First-principles data

Crystal & Symmetry & Case & Theory & Remark & Calculated smallest direct gap [eV] & measured \\
\hline
hexagonal InN & - & -2.25% biaxial strain in the (0001) plane & PBE0 & - & 1.410 & unstrained InN (P63mc): band gap = 0.7 eV (photoluminescence) \\
rhombohedral BaAl$_{2}$SnO$_{6}$ & R32 & at 2.5 GPa & HSE06@PBE & - & 1.719 & - \\
tetragonal HfZrSiGeO$_{8}$ & I-4m2 & +3% uniaxial strain along [110], other dimensions held & HSE06@PBE & - & 6.451 & - \\
monoclinic TiSiC$_{2}$ & Cm & -1.6% biaxial strain in the (001) plane & DFT-r2SCAN & - & 1.250 & - \\
LuAgS2 & I41/amd & +1.6% biaxial strain in the (100) plane, other dimensions held & HSE06@PBE & - & 3.459 & - \\
ZnTe & F-43m & +2.4% biaxial strain in the (001) plane & GW (G0W0 from PBEsol) & - & 1.660 & unstrained ZnTe (zinc blende, F-43m): band gap = 2.25 eV \\
ScInSb$_{2}$Se$_{6}$ & - & 2D sheet & HSEsol & - & 1.626 & - \\
trigonal SnSi$_{5}$C$_{6}$ & P3m1 & - & DFT (LDA) & - & 2.389 & - \\
3R-MoS$_{2}$ & - & - & DFT-HSE06 & - & 2.259 & - \\
marcasite FeS$_{2}$ & Pnnm & - & GW (G0W0 from PBE) & doubtful: differences from other cells or methods may come from unequal k-meshes, smearings or other settings & 1.072 & - \\
trigonal InGa$_{3}$TeSe$_{3}$ & P3m1 & +3% uniaxial strain along [11-20] & B3LYP & doubtful: the step to a band edge, which was taken from another method's bands, may not hold here & 0.752 & - \\
trigonal In$_{2}$GaAlN$_{4}$ & P3m1 & +1% biaxial strain in the (0001) plane, other dimensions held & GW (G0W0 from PBEsol) & - & 1.093 & - \\
zinc-blende BP & F-43m & +1.5% uniaxial strain along [111] & GFN1-xTB (tight binding) & - & 2.898 & BP (F-43m): smallest direct gap = 4.25 eV (film, photo- and electroreflectance) \\
orthorhombic HgO & - & +1.5% shear strain between [001] and [100] & HSE06@PBE & - & 2.710 & - \\
HfO2 & P42/nmc & at 7.5 GPa & HSE06@PBE & - & 6.564 & HfO2 (phase not stated) at ambient pressure: smallest direct gap = 5.9 eV \\
rhombohedral ScF$_{3}$ & R-3c & on the lattice of InF3 & GLLB-SC & - & 11.05 & - \\
chalcopyrite BeSiN$_{2}$ & I-42d & +1.6% uniaxial strain along [001], other dimensions held & HSE06@PBE & - & 4.964 & - \\
SiGe & Ama2 & +1% uniaxial strain along [010] & HSE06@PBE & - & 1.025 & - \\
trigonal Se & P3221 & +0.8% biaxial strain in the (0001) plane & LDA (VWN) & - & 0.504 & unstrained Se (P3221): smallest direct gap = 1.95 eV (at an unstated temperature) \\
CuAu-ordered AlGaAs$_{2}$ & - & +3% biaxial strain in the (110) plane, other dimensions held & GW (G0W0 from LDA) & - & 0.719 & - \\
tetragonal ScGeSe$_{2}$I & I-4m2 & - & HSEsol & - & 1.267 & - \\
monoclinic In$_{2}$TeSe & Cm & - & rSCAN & - & 0.670 & - \\
Cs2PtCl6 & Fm-3m & +1.5% uniaxial strain along [001] & GW (G0W0 from PBE) & - & 4.474 & unstrained Cs2PtCl6 (Fm-3m): optical gap = 2.16 eV (powder) \\
SrTiO3 & Pm-3m & on the lattice of SrSnO3 & DFT-HSE06 & - & 3.437 & unstrained SrTiO3 (cubic perovskite, Pm-3m): smallest direct gap = 3.75 eV \\